Computed values

According to DFT-PBEsol, TiNbO₄ (Cmmm) has a density of 5.143 g/cm^3, a mean nearest-neighbour (NN) spacing of 1.981 Å, a unit cell dimension a of 6.623 Å, a unit cell dimension b of 6.761 Å, a lattice parameter c of 2.953 Å and a d_min(Nb–any atom) of 2.010 Å.
According to DFT (LDA), Ta₂HfVC₂ (Amm2) (P = 6 GPa) has an electronic density of states near the Fermi level (within about 0.2 eV) of 0.486 states/eV per atom.
According to PBE+D3, Ga3AlO6 (Cm) has a formation enthalpy of -2.2 eV per atom.
Experimentally, unstrained TiO2 (anatase, I41/amd) has an electron mass of 1 m_e (approximate). According to DFT-r2SCAN, titanium dioxide (Fm3̄m) (same cell size and shape as ZrO₂) has an effective mass of electrons of 1.09 m_0.
According to DFT (LDA), CdSnO2 (P4mm) (at 1.5 GPa) (remark: doubtful: the gap is so narrow that the bands may be inverted) has a direction-averaged hole mass m_h (harmonic mean) of 0.602 m_0.
At the PET-OMat-S (machine-learned potential) level, MoTiSr₃O₇ (I4mm) (+0.8% strain applied along the [100] axis) shows an average volume per atom of 14 Å^3/atom.
At the PET-OMat-S (machine-learned potential) level, AlVS4 (I-4) (remark: without LO-TO splitting) shows an ω_max(Γ) of 460 1/cm.
According to GFN1-xTB (tight binding), AlB₅N₆ (R3) (P = 2 GPa) (remark: doubtful) has an effective mass of electrons of 2.15 m_0.
At the r2SCAN+D3(BJ) level, ZrHf₂Se₄Te₂ (P3m1) (biaxially strained by -1% in the (0001) plane) shows a unit cell dimension a of 3.777 Å, a lattice parameter c of 19.29 Å, a density of 7.100 g/cm^3, a mean nearest-neighbour (NN) spacing of 2.735 Å, a shortest bond length from Te to its first coordination sphere of 2.846 Å and a maximum distance from Te to its first-shell neighbors of 2.848 Å.
According to DFT-PBEsol, rock-salt scandium nitride (Fm3̄m) (biaxially strained by -1% in the (001) plane) has an electronic density of states near the Fermi level (within about 0.2 eV) of 0.033 states/eV per atom, an elastic strain energy of 3.655 meV atom⁻¹ and an average in-plane stress (tensile positive) of -5.109 GPa.
According to DFT-PBE, Mg2Co3O5 (I-4m2) (at 12 GPa) has an average volume per atom of 11 Å^3/atom.
Experimentally, unstrained Al2Ti (Cmmm) has a volume of 16.09 Å³/atom (diffraction). According to PET-OMat-S (machine-learned potential), ZrGa2-type Al₂Ti (-1.2% strain applied along the [100] axis) has an average volume per atom of 16 Å^3/atom.